[DFT (PBEsol)] indium niobate (InNbO₄) [#30], biaxially strained by -2.4% in the (001) plane: static dielectric constant = 19
[EAM (force field)] PdTa₄ [#139]: elastic constant C44 = 82.92 GPa, Poisson's ratio (Hill average) = 0.356, longitudinal speed of sound in a polycrystal = 4.173 km/s, transverse speed of sound in a polycrystal = 1.974 km/s, elastic Debye temperature = 252.9 K
[DFT (PBEsol)] tantalum pentoxide (Ta₂O₅) [#12], at a pressure of 6 GPa: volume = 13 Å³/atom [observed: Ta2O5 (Pmmm) at ambient pressure: volume 12.73 Å³/atom (diffraction)]
[M05-2X] 9R-barium metasilicate, -4.5% uniaxial deformation along [1-100]: calculated band gap = 9.4 eV
[HSE06 hybrid DFT] IrLiK₂H₆ [#164]: density = 3.311 g/cm³, mean distance to the nearest neighbour = 1.938 Å, lattice constant a = 5.762 Å, lattice constant c = 4.943 Å, mean distance from the Li site to its 6 nearest neighbours = 2.021 Å
[DFT (PBEsol)] Ru₅Nb [#189]: density of states within about 0.2 eV of the Fermi level = 0.993 states/eV per atom, shear modulus (Hill average) = 166.1 GPa, Young's modulus (Hill average) = 422.3 GPa, elastic constant C11 = 514.0 GPa, elastic constant C12 = 212.9 GPa, elastic constant C13 = 178.0 GPa
[HSE06 hybrid DFT] ZrSiC₂ [#160] (remark: doubtful: it includes the strain energy of another functional's geometry): formation energy = 0.0 eV/atom
[DFT (PBEsol)] L12 TiPt3 [Pm-3m], at 12 GPa (remark: without LO-TO splitting): highest zone-center phonon = 204 cm-1
[DFT (PBEsol)] MoCdN₂ [#186], with the lattice vectors of ZnMoN₂ (remark: without LO-TO splitting): highest zone-center phonon = 984 cm-1
[HSE06 hybrid DFT] WNbO4 [Imm2]: calculated band gap = 0.0 eV
[r²SCAN+D3(BJ)-ATM] lanthanum oxybromide (LaOBr) [#129], at a pressure of 1 GPa: volume = 21 Å³/atom [observed: LaOBr (P4/nmm) at ambient pressure: volume 21.07 Å³/atom (diffraction)]
[r2SCAN meta-GGA] silver diphosphide (AgP₂) [#14]: volume = 19 Å³/atom [observed: volume 18.76 Å³/atom (diffraction)]
[DFT (PBEsol)] CdThNAs [#166]: electron effective mass = 0.30 m_e
[HSE06 hybrid DFT] LiN3 [C2/m]: calculated band gap = 5.0 eV
[SevenNet-0 (machine-learned potential)] Sn₂Ba [#164] (remark: without LO-TO splitting): highest zone-center phonon = 133 cm-1
[r2SCAN meta-GGA] BaCaTe2 [R-3m]: calculated band gap = 1.9 eV